First-principles data

Within r²SCAN, NiPtW2 [I4/mmm] is found to have an E_f of 0.0 eV/atom. Within HSE, Ge5Se7Sn2 [R-3m] (biaxially strained by +1.5% in the (0001) plane) is found to have a computed bandgap of 0.0 eV. Ag3CuSr4Zn2 [Cm] was studied in HSE, where its computed bandgap equals 0.0 eV. ordered Cd0.4Hg0.6Te [I-4m2] was studied in Stillinger-Weber (force field) (remark: without LO-TO splitting), where its top zone-centre optical mode equals 193 cm-1. AgCdY10 [Pmmm] was studied in PET-MAD-S 1.6 (machine-learned potential), where its relative energy E_rel (reference: I4/mmm ordering) equals 0.162 meV per atom. Within PET-OMat-S (machine-learned potential), CaPdSn4 [Cmcm] is found to have a bulk elastic modulus of 53 GPa. Co3Ni3Pt2 [R3m] was studied in GGA-PBEsol, where its crystal density equals 12.98 g cm⁻³, its mean distance to the closest neighbouring atom equals 2.466 Å, its unit-cell parameter a equals 2.586 Å, its unit-cell edge length c equals 49.26 Å and its mean bond length between the Co site and its 12 nearest neighbours equals 2.525 Å. Cd5S6SeZn2 [R3m] was studied in AK13, where its directionally averaged hole effective mass (harmonic mean) equals 0.603 m0. GeHf2O8Sn [Pmmn] was studied in r²SCAN, where its directionally averaged hole effective mass (harmonic mean) equals 1.700 m0 and its relative energy E_rel (reference: Immm ordering) equals 24.82 meV per atom. LaMn2 [Fd-3m] was studied in mBEEF (remark: not the ground state), where its net magnetization equals 2.2 μB per atom. Within r2SCAN+SOC, ordered Cd0.5Hg0.5Se [Imma] (remark: doubtful: it includes the strain energy of another functional's geometry) is found to have an E_f of -0.4 eV/atom. GaRu2Sc3 [P4/mmm] (biaxially strained by -2% in the (001) plane) was studied in GGA-PBEsol, where its electronic density of states near the Fermi level (within about 0.2 eV) equals 0.470 states/eV per atom, its elastic strain energy equals 9.196 meV per atom and its mean in-plane normal stress in the tension-positive convention equals -4.632 GPa. Within optB88-vdW, MnNi5Pt4 [P4/m] is found to have an electronic density of states near the Fermi level (within about 0.2 eV) of 1.466 states/eV per atom, an electron spin polarization in an energy window around EF of -16.98 % and a largest on-site spin moment of 3.261 μB. Cd5S5SeSn [Cm] was studied in GGA-PBEsol, where its computed bandgap equals 1.2 eV. Within HSE, ZnIn3AsSe4 [P1] (P1 order with 50% unlike pairs) is found to have a unit-cell parameter a of 5.889 Å, a cell length b of 7.178 Å, a unit-cell edge length c of 7.211 Å, a crystal density of 5.234 g cm⁻³ and a mean distance to the closest neighbouring atom of 2.541 Å. Ba2Ni3O8 [C2/m] was studied in GGA-PBEsol, where its E_f equals -1.4 eV/atom. Within DFT-LDA, C10H2F4O2S [P-1] (under 1 GPa pressure) is found to have a computed bandgap of 2.6 eV. Within RPA@r2SCAN, SiO2 [I41/amd] is found to have a ΔE relative to Pa-3 of -307.0 meV per atom. Within HSE06+D3, O4Os [I-42m] is found to have a V/N of 18 A^3/atom. Measurements on O4Os (C2) find a volume of 16.43 Å³/atom (diffraction). Within PET-MAD-S 1.6 (machine-learned potential), AgTaZn6 [P4/mmm] is found to have an elastic stiffness coefficient c44 of 52.23 GPa, an isotropic Poisson ratio (VRH) of 0.354, a polycrystalline P-wave velocity of 3.969 km/s, a polycrystalline transverse sound velocity of 1.885 km/s and a Debye temperature ΘD from the average sound velocity of 256.7 K. Within GGA-PBEsol, NbNiRu2 [P4/mmm] (biaxially strained by -3.6% in the (100) plane) is found to have a V/N of 13 A^3/atom. Within HSE, NbPtSeSn2Te7 [Pm] (under uniaxial strain of -1.5% in the [001] direction) is found to have an electronic density of states near the Fermi level (within about 0.4 eV) of 0.336 states/eV per atom. Cd4MgSTe4 [I-4m2] was studied in r²SCAN, where its V/N equals 33 A^3/atom. Within r²SCAN, B3Hf2Nb2 [C2/m] (biaxially strained by +1% in the (001) plane) is found to have a unit-cell parameter a of 11.03 Å, a cell length b of 3.432 Å, a unit-cell edge length c of 5.629 Å, a crystal density of 9.162 g cm⁻³, a mean distance to the closest neighbouring atom of 2.291 Å and a shortest bond length from B to its first coordination sphere of 2.250 Å. AgCu5Ni2 [I4/mmm] was studied in r²SCAN, where its bulk elastic modulus equals 165 GPa. Within SevenNet-l3i5 (machine-learned potential), Ca2CuNi2 [Immm] (remark: without LO-TO splitting) is found to have a top zone-centre optical mode of 216 cm-1. bcc Sn (under 3 GPa pressure) was studied in SCAN, where its electronic density of states near the Fermi level (within about 0.2 eV) equals 0.517 states/eV per atom and its average Fermi velocity equals 16.27 10⁵ m/s. Within GGA-PBEsol, Al5Ga2P7 [R3m] (remark: without LO-TO splitting) is found to have a top zone-centre optical mode of 471 cm-1. C2GeMn6Si [I-42m] (biaxially strained by +3% in the (001) plane) was studied in PBEsol+DMFT, where its maximum long-time d-shell magnetic moment in the paramagnetic phase equals 2.281 μB and its largest unscreened (instantaneous) d-shell local moment equals 2.856 μB. O2Sr [I4/mmm] was studied in HSE (remark: doubtful), where its directionally averaged hole effective mass (harmonic mean) equals 2.357 m0. Within DFT-LDA, B2C8HgN8 [P-3m1] (remark: doubtful) is found to have a directionally averaged hole effective mass (harmonic mean) of 5.114 m0. Within HSE, FeIn3Ir4 [P4/mmm] (constrained to the FeIr4Al3 lattice) is found to have an electronic density of states near the Fermi level (within about 0.2 eV) of 0.267 states/eV per atom, an electron spin polarization in an energy window around EF of -39.70 %, an elastic stiffness coefficient c11 of 676.2 GPa, an elastic stiffness coefficient c12 of 230.2 GPa, an elastic stiffness coefficient c13 of 422.4 GPa and an elastic stiffness coefficient c33 of 460.0 GPa.